{"compound": "KCrO2", "space_group": "P6_3/mmc", "method": "GGA-PBE", "calculated E_g [eV]": 1.83}
{"compound": "Li2BeF4", "space_group": "I-42m", "method": "r²SCANh", "calculated E_g [eV]": 9.77}
{"compound": "Zr3Zn2", "space_group": "P4_2/mnm", "method": "GGA-PBE", "calculated E_g [eV]": 0.00}
{"compound": "LuOCl", "space_group": "P4/nmm", "method": "r²SCAN+rVV10", "calculated E_g [eV]": 5.49}
{"compound": "NaAu2Al2", "space_group": "I4/mmm", "method": "r²SCAN", "calculated E_g [eV]": 0.00}
{"compound": "NaTlGa2S4", "space_group": "P4/mcc", "method": "r²SCAN+rVV10", "calculated E_g [eV]": 2.27}
{"compound": "Nb4O9I2", "space_group": "Imm2", "method": "r²SCAN", "calculated E_g [eV]": 1.27}
{"compound": "MoSi2-type FeAl2", "method": "GGA-PBE", "calculated E_g [eV]": 0.00}
{"compound": "Lu6O7S2", "space_group": "P-3m1", "method": "r²SCAN", "calculated E_g [eV]": 3.54}
{"compound": "KNaS", "space_group": "P-43m", "method": "HSEsol", "calculated E_g [eV]": 3.36}
{"compound": "IrSeBr", "space_group": "Pnma", "method": "DD-r²SCANH with spin-orbit coupling", "calculated E_g [eV]": 0.99}
{"compound": "Sr2AgZn2P3", "space_group": "P63/mmc", "method": "HSE", "calculated E_g [eV]": 0.23}
{"compound": "SbAsS3", "space_group": "P21/c", "method": "HSE", "calculated E_g [eV]": 2.44, "experiment": "SbAsS3 (amorphous): optical gap 1.87 eV (film, 298 K, indirect allowed Tauc fit, after 532 nm laser illumination, optical transmission)"}
{"compound": "MnO2", "space_group": "Pbcn", "method": "HSE", "calculated E_g [eV]": 2.30, "experiment": "MnO2 (P42/mnm): band gap 0.26 eV (powder)"}
{"compound": "Cs3Ag3Bi2", "space_group": "R-3m", "method": "HSE06 with spin-orbit coupling", "calculated E_g [eV]": 1.35}
{"compound": "RbMgSb", "space_group": "P-6m2", "method": "HSEsol", "calculated E_g [eV]": 1.30}
{"compound": "Ba2PI2", "space_group": "C2/m", "method": "r²SCAN+rVV10", "calculated E_g [eV]": 1.08}
{"compound": "BaPbTc2O6", "space_group": "Fm-3m", "method": "r²SCAN", "calculated E_g [eV]": 1.46}
{"compound": "Fe3Te", "space_group": "Pmmn", "method": "r²SCAN+rVV10", "calculated E_g [eV]": 0.00}
{"compound": "AlVN2", "space_group": "P6_3/mmc", "method": "HSE", "calculated E_g [eV]": 1.29}
{"compound": "K4BeP2", "space_group": "R-3m", "method": "r²SCAN+rVV10", "calculated E_g [eV]": 1.53}
{"compound": "Na5Tl2Cl7", "space_group": "Cmmm", "method": "DD-r²SCANH with spin-orbit coupling", "calculated E_g [eV]": 3.86}
{"compound": "Li2PtH6", "space_group": "Fm-3m", "method": "HSE", "calculated E_g [eV]": 3.90}
{"compound": "LiCoO2", "space_group": "Fd-3m", "method": "GGA-PBE", "calculated E_g [eV]": 1.08}